[PBEsol] Co5Al4Ge [P4/mmm]: average volume per atom = 11 A^3/atom
[PET-OMat-S (machine-learned potential)] monoclinic Hg3CdTeSe3 [Cm]: average volume per atom = 32 A^3/atom
[SevenNet-0 (machine-learned potential)] trigonal Al3PtTi2 [P3m1]: average volume per atom = 17 A^3/atom
[AM05] cubic perovskite SrSiO3, 15 GPa: average volume per atom = 9 A^3/atom; vs experimental value: SrSiO3 (C2/c) at ambient pressure: volume = 14.87 Å³/atom (293 K, diffraction)
[PET-OMAD-S (machine-learned potential)] orthorhombic GaInPAs [Pmm2]: average volume per atom = 24 A^3/atom
[LDA] zinc-blende MgSe: average volume per atom = 25 A^3/atom
[PBEsol] CaMgZn2Al [I-4m2], +0.75% biaxial strain in the (001) plane: average volume per atom = 20 A^3/atom
[OFR2] tetragonal Ga2Ir2Gd [I4/mmm]: average volume per atom = 18 A^3/atom
[PET-MAD-S 1.6+D3(BJ) (machine-learned potential)] rock-salt BaTe [Fm-3m]: average volume per atom = 43 A^3/atom; vs experimental value: volume = 42.62 Å³/atom (diffraction)
[vdW-DF2] rhombohedral CuLa [R-3m]: average volume per atom = 28 A^3/atom
[r²SCAN+rVV10] monoclinic HgMg3Te4 [Pm]: average volume per atom = 34 A^3/atom
[HSEsol] cubic TiBaF6 [Fm-3m]: average volume per atom = 22 A^3/atom
[SevenNet-0 (machine-learned potential)] tetragonal NbTiHf2N [P4/mmm]: average volume per atom = 17 A^3/atom
[vdW-DF2] PF5 [P63/mmc], at 1.5 GPa: average volume per atom = 12 A^3/atom
[BLYP] cubic PbSiO3 [Pm-3m], (001)-plane biaxial strain: -4.5%: average volume per atom = 11 A^3/atom; vs experimental value: unstrained PbSiO3 (P2/c): volume = 14.93 Å³/atom (diffraction)
[HSE06] orthorhombic MgHg4Se4Te [Imm2]: average volume per atom = 30 A^3/atom
[SevenNet-l3i5 (machine-learned potential)] rhombohedral Si3C [R3m], 5 GPa: average volume per atom = 14 A^3/atom
[WC] KGeSb [P3m1]: average volume per atom = 31 A^3/atom
[MACE-MPA-0 (machine-learned potential)] tetragonal As2O2Te [I4/mmm]: average volume per atom = 16 A^3/atom
[optB88-vdW] Zr2Hf3Ir [R-3m]: average volume per atom = 21 A^3/atom
[PET-MAD-S 1.6 (machine-learned potential)] Hf2AlSi2 [Immm], -0.8% biaxial strain in the (010) plane: average volume per atom = 16 A^3/atom
[LDA] cooperite (PtS): average volume per atom = 18 A^3/atom; vs experimental value: volume = 18.36 Å³/atom (diffraction)
[mBEEF] AgAuIn2Te4 [Fmm2]: average volume per atom = 37 A^3/atom
[r²SCAN+D3(BJ)] trigonal Sb4Se4Br3Cl [P3m1]: average volume per atom = 30 A^3/atom